DFT results

Within GGA-PBEsol, the (101) surface of Ti4CoGe3 (I4/mcm) (4.4 Å film) is found to have a surface energy of 1.87 J m-2. CaBe2Ge2-type Ir2LaSi2 was studied in GGA-PBEsol, where its cell volume per atom equals 17.3 Å3/atom. As measured, Ir2LaSi2 (I4/mmm) has a volume of 17.18 Å³/atom (diffraction).